At the DFT (PBEsol) level, HfTi4MoN6 in P4/mmm shows an incompressibility of 298 GPa.

At the SG4 level, Hf2TaInC in P4/mmm shows a volume per atom of 17.2 Å³/atom.

According to OFR2, Ta2BeNb3 in R-3m has a calculated electronic band gap of 0.00 eV.

According to DFT (PBEsol), Tl4H2SeSBr2 in Pm has an orientationally averaged electronic relative permittivity εr,∞ of 7.485 and a polarization-averaged long-wavelength refractive index of 2.736.

According to MACE-MPA-0 (machine-learned potential), HfNb2Mo3 in Cmmm has a lowest optical phonon frequency at Γ (imaginary shown as negative) of 110.9 1/cm.

At the HSE06 hybrid DFT level, ZnAlGaSe2STe in P1 shows an average electron effective mass of 0.21 m_e.

According to rVV10, As4SO3 in P1 (remark: doubtful: the cell and its end members may not have kept one structure) has a mixing energy relative to AsS and AsO in the C2/m structure of 34.79 meV per atom.

According to mBEEF, TiSiO4 in F-43m (remark: doubtful) has a directionally averaged hole effective mass (harmonic mean) of 1.706 m_e.

According to r²SCAN+rVV10, theta-Al2O3 in C2/m (-1.5% uniaxial strain along [010]) has a volume per atom of 9.2 Å³/atom. When unstrained Al2O3 (C2/m) is measured, the volume is 9.37 Å³/atom (diffraction).

According to DFT (PBEsol), Sc2GeSe in P63/mmc (cell parameters taken from Sc2GeTe) has a lowest optical phonon frequency at Γ (imaginary shown as negative) of 61.95 1/cm.

According to DFT (PBEsol), PbHg2ZnTe4 in P-4m2 (remark: without LO-TO splitting) has a highest Γ-point phonon frequency of 170 1/cm.

At the HISS level, Cd6S5Te in Cm shows a calculated electronic band gap of 1.50 eV.

According to HSE06 hybrid DFT, Nb2AlC in R-3m (+3% equibiaxial strain in (0001)) has a calculated electronic band gap of 0.00 eV. When unstrained Nb2AlC (P63/mmc) is measured, the band gap is 0 eV (a metal, no gap).

According to PET-OMAD-S (machine-learned potential), PtCd3 in P4/mmm (remark: without LO-TO splitting) has a highest Γ-point phonon frequency of 154 1/cm.

According to GW (G0W0 from r²SCAN), PbHg3TeSe3 in Cm has a calculated min. direct gap of 1.503 eV.

According to r²SCAN+D3(BJ), TiNBr in R-3m (-3% [11-20] uniaxial strain, lateral dimensions fixed) (remark: without LO-TO splitting) has a highest Γ-point phonon frequency of 629 1/cm.

According to DFT (PBEsol), Sr2AgMg in Amm2 (remark: without LO-TO splitting) has a highest Γ-point phonon frequency of 209 1/cm.

At the HSE06+BSE level, wurtzite ZnS (+2.4% axial strain in the [11-20] direction) shows a n_BSE(589 nm) of 2.609. In experiments on unstrained ZnS (phase not stated), the refractive index is 2.356 (Ag-activated).

According to r2SCAN meta-GGA, PbMg3Se2Te2 in Amm2 has a directionally averaged hole effective mass (harmonic mean) of 0.771 m_e.

At the PET-MAD-S 1.6 (machine-learned potential) level, CaZnSn in C2/m shows a shear modulus (VRH average) of 32.38 GPa, an E_Hill of 79.21 GPa, a νH of 0.223, an isotropic aggregate VP of 4.174 km s⁻¹, a transverse wave speed cT in a polycrystalline solid of 2.492 km s⁻¹ and a Debye characteristic temperature from elastic data of 285.5 K.

According to MACE-MPA-0 (machine-learned potential), LiPdP in F-43m has a lowest optical phonon frequency at Γ (imaginary shown as negative) of 183.5 1/cm.

According to DD-r²SCANH, InGa2AlP4 in P-42m (-0.5% equibiaxial strain in (001)) has a calculated electronic band gap of 2.35 eV.

According to MACE-MPA-0 (machine-learned potential), Ru3Cu2Ag in P3m1 has a shear modulus (VRH average) of 76.53 GPa, an E_Hill of 200.8 GPa, an elastic stiffness constant C11 of 337.4 GPa, an elastic stiffness constant C12 of 136.0 GPa, an elastic stiffness constant C13 of 99.47 GPa and an elastic stiffness constant C33 of 274.0 GPa.

According to r²SCAN+rVV10, Sn2SSeTe2 in P3m1 has a heat of formation of -0.28 eV per atom.